Calculated properties

| crystal | symmetry | case | theory | remark | result | experiment |
|---|---|---|---|---|---|---|
| BiS6Sb3 | R3m | - | PBE+D3(BJ) | doubtful: the gap is so narrow that the bands may be inverted | CBM effective mass 0.19 m₀ | - |
| bcc Fe | Im-3m | +4.5% isotropic strain within the (111) plane | GGA-PBEsol | - | lattice parameter a 2.849 Å; theoretical density 8.046 g/cm^3; mean NN distance 2.358 Å; shortest Fe–neighbor distance in the first coordination shell 2.358 Å; maximum first-shell Fe–neighbour separation r_max 2.502 Å; out-of-plane strain ε⊥ for the (111) orientation -2.233 % | unstrained Fe (Im-3m): a = 2.87 Å (298 K); unstrained Fe (α (bcc), Im-3m): density 7.86 g/cm³ |
| cubic perovskite BaO3Zr | - | -1.2% isotropic strain within the (110) plane | GGA-PBE | - | atomic volume 14.9 Å^3/atom | unstrained BaO3Zr (Pm-3m): volume 14.73 Å³/atom (diffraction) |
| wurtzite BeSe | P63mc | +3% biaxial strain in the (0001) plane, other dimensions held | GGA-PBEsol | without LO-TO splitting | highest phonon wavenumber at q = 0 (without LO–TO splitting) 536 cm^-1 | BeSe (F-43m): highest zone-centre phonon 501 cm⁻¹ (film, Raman scattering) |
| CuTi | Cmcm | - | GGA-PBEsol | - | atomic volume 13.8 Å^3/atom | CuTi (P4/mmm): volume 14.08 Å³/atom (diffraction) |
| Pb3SSe2 | I4/mmm | - | optB88-vdW | - | calculated minimum direct band gap 0.559 eV | - |
| Ag2Au3Pd4Sn3 | P-3m1 | -1.2% isotropic strain within the (11-20) plane | PET-OMat-S (machine-learned potential) | - | energy difference ΔE with respect to the unstrained lattice 2.101 meV per atom; average in-plane stress (tensile positive) -1.620 GPa | - |
| CoMoNbRu | Pmmm | - | MACE-MPA-0 (machine-learned potential) | without LO-TO splitting | highest phonon wavenumber at q = 0 (without LO–TO splitting) 208 cm^-1 | - |